Calculated properties

1. AuTa2F12 (P-1, triclinic): r2SCAN+rVV10 isochoric specific heat at 298 K 0.391 J/(g K)
2. CoPt3O8 (R-3m), at 600 K: r2SCAN+rVV10 frequency below which heat is carried (50%) 88 cm-1, frequency below which heat is carried (90%) 190 cm-1
3. PdSiSe3 (C2/m, monoclinic), evaluated at temperature T = 600 K: r2SCAN+rVV10 lattice thermal conductivity 3.9 W/(m K), isotopically pure lattice thermal conductivity 4.0 W/(m K), lattice thermal conductivity in 100 nm grains 3.1 W/(m K), lattice thermal diffusivity 2.3 mm²/s, isochoric heat capacity 1.69 MJ/(m³ K), heat capacity weighted anharmonic linewidth percent of frequency 1.9
4. K2Zr(IO3)6 (R-3): DFT-r2SCAN mean phonon frequency (K) 106 cm-1, mean phonon frequency (Zr) 220 cm-1, mean phonon frequency (I) 193 cm-1, mean phonon frequency (O) 405 cm-1
5. Zr5Sb3As (P63/mcm, hexagonal): DFT-r2SCAN plasma energy (a) 2.9 eV, plasma energy (c) 3.8 eV
6. cadmium hydroxide chloride (Cd(OH)Cl) (P63mc, hexagonal): r2SCAN and r2SCAN+rVV10 largest Pockels coefficient 5.78 pm/V, largest n3r 33.8 pm/V, largest n3r over the permittivity along the field 5.66 pm/V
7. SrCaMgSbAs (Cmc21, orthorhombic): r2SCAN+rVV10 vibrational free energy (50 K) 27 meV/atom, vibrational free energy (100 K) 22 meV/atom, vibrational free energy (200 K) 0.0 meV/atom, vibrational free energy (298 K) -32 meV/atom, vibrational free energy (600 K) -177 meV/atom, vibrational free energy (1000 K) -428 meV/atom
8. MnAlCrO4 spinel (Imma, orthorhombic), evaluated at temperature T = 300 K: r2SCAN+U lattice thermal conductivity within one 100 nm grain (a) 13 W/(m K), lattice thermal conductivity within one 100 nm grain (b) 15 W/(m K), lattice thermal conductivity within one 100 nm grain (c) 12 W/(m K)
9. Sr3Mn2TiO9 (P-3m1, trigonal), evaluated at temperature T = 600 K: r2SCAN+U frequency below which heat is carried in 100 nm grains (50%) 138 cm-1, frequency below which heat is carried in 100 nm grains (90%) 380 cm-1
10. La4N2S3 (Pnnm, orthorhombic), mobile holes (h⁺): r2SCAN + SOC highest power factor over relaxation time (300 K) 6.8 ×10¹⁰ W/(m K² s), highest power factor over relaxation time (600 K) 13 ×10¹⁰ W/(m K² s), highest power factor over relaxation time (900 K) 18 ×10¹⁰ W/(m K² s)
11. C15b AuBe5: DFT-r2SCAN mean phonon frequency (Au) 98 cm-1, mean phonon frequency (Be) 464 cm-1
12. Sr4RhNbO8 (Cmmm, orthorhombic): DFT-r2SCAN nearest neighbours (Nb–O) 1.94 Å, nearest neighbours (Rh–O) 1.99 Å, nearest neighbours (Sr–O) 2.39 Å
13. AlW3O8 (P-1, triclinic): r2SCAN+U and PBEsol+U electronic permittivity 5.78, ionic permittivity 11.4, refractive index 2.40, birefringence 0.139, reflectance below the gap 0.170, electronic polarisability 18.8 Å³ per formula unit
14. indium(II) telluride (InTe) (P-6m2, hexagonal): r2SCAN and r2SCAN+rVV10 (remark: signs depend on the cell's orientation) electrons' part of the Pockels coefficient (r22) 3.39 pm/V
15. PZT 60/40 (Pb5Zr3Ti2O15) (Cm, monoclinic): DFT-r2SCAN theoretical band gap 3.14 eV
16. Ba2Cd2O2TeSe (P3m1, trigonal), evaluated at temperature T = 300 K: r2SCAN+rVV10 lattice thermal conductivity within one 100 nm grain (a) 2.3 W/(m K), lattice thermal conductivity within one 100 nm grain (b) 2.3 W/(m K), lattice thermal conductivity within one 100 nm grain (c) 1.1 W/(m K)
17. Tl2PdCl4 (P4/mmm, tetragonal), evaluated at temperature T = 300 K: r2SCAN+rVV10 lattice thermal conductivity 0.56 W/(m K), isotopically pure lattice thermal conductivity 0.56 W/(m K), lattice thermal conductivity in 100 nm grains 0.46 W/(m K), lattice thermal diffusivity 0.42 mm²/s, isochoric heat capacity 1.33 MJ/(m³ K), heat capacity weighted anharmonic linewidth percent of frequency 6.9
18. Bi4V2O11 (Cm, monoclinic), mobile holes (h⁺): HSE06 + SOC highest power factor over relaxation time (300 K) 5.9 ×10¹⁰ W/(m K² s), highest power factor over relaxation time (600 K) 12 ×10¹⁰ W/(m K² s), highest power factor over relaxation time (900 K) 14 ×10¹⁰ W/(m K² s)
19. CaGe3 (I4/mmm, tetragonal): DFT-r2SCAN plasma energy 4.8 eV, root mean square Fermi speed 0.72 ×10⁶ m/s, states of both spins at Fermi level 0.35 per eV per atom, electron phonon coupling lambda 0.98, transport electron phonon coupling 1.03, phonon energy below which half of the transport coupling lies 10 meV; vs lab value: electron–phonon coupling constant 0.72 (by McMillan's formula, McMillan formula)
20. matlockite-type SrBrF (P4/nmm): DFT-r2SCAN theoretical least direct gap 5.85 eV
21. Zr6CoGa2 (P-62m, hexagonal): DFT-r2SCAN rms displacement along one axis at 298 K (Zr) 0.080 Å, rms displacement along one axis at 298 K (Co) 0.086 Å, rms displacement along one axis at 298 K (Ga) 0.093 Å
22. trinickel phosphide (Ni3P) (Cmcm, orthorhombic): DFT-r2SCAN mean on site force constant (Ni) 158 N/m, mean on site force constant (P) 236 N/m
23. Ir2P (Fm-3m): DFT-r2SCAN resistivity rise at 300 K 0.37 % per K, resistivity at 77 K 0.63 μΩ cm, resistivity of 8nm wire along best of three axes at 300 K 13 μΩ cm, current weighted mean free path at 300 K 24 nm, Drude lifetime at 300 K 20 fs, electronic thermal conductivity by Wiedemann Franz at 300 K 190 W/(m K)
24. iron orthovanadate (FeVO4) (Cmcm, orthorhombic), evaluated at temperature T = 300 K: r2SCAN+U lattice thermal conductivity (a) 13 W/(m K), lattice thermal conductivity (b) 9.5 W/(m K), lattice thermal conductivity (c) 9.4 W/(m K)
25. SrCaCdP2 (Cmc21, orthorhombic): r2SCAN+rVV10 isochoric specific heat at 298 K 0.386 J/(g K)
26. Bi2Fe2Ga2O9 (Pbam, orthorhombic): r2SCAN+U (remark: has imaginary modes; without LO-TO splitting) highest zone-center phonon frequency 867 cm-1
27. AgC2S2O6F6 (P-1): r2SCAN+rVV10 (remark: without LO-TO splitting) highest zone-center phonon frequency 1266 cm-1; vs lab value: highest zone-centre phonon 1278 cm⁻¹ (Raman spectroscopy)
28. WMo2S6 (P-6m2, hexagonal): r2SCAN and r2SCAN+rVV10 (remark: signs depend on the cell's orientation) ions' part of the Pockels coefficient (r22) -0.05 pm/V
29. CdBeS2 (Pmc21): DFT-r2SCAN rms displacement at 298 K (S, a) 0.094 Å, rms displacement at 298 K (S, b) 0.088 Å, rms displacement at 298 K (S, c) 0.088 Å
30. hafnium(IV) sulfide (HfS2) (R-3m, rhombohedral): r2SCAN+rVV10 cohesive energy with spin-orbit coupling 5.95 eV/atom
31. Ca2HfSnN4 (P2/m, monoclinic): DFT-r2SCAN static dielectric constant 45.0
32. FeZr2S4 (Cm, monoclinic), evaluated at temperature T = 600 K: DFT-r2SCAN lattice thermal conductivity within one 100 nm grain (a) 2.4 W/(m K), lattice thermal conductivity within one 100 nm grain (b) 4.7 W/(m K), lattice thermal conductivity within one 100 nm grain (c) 3.5 W/(m K)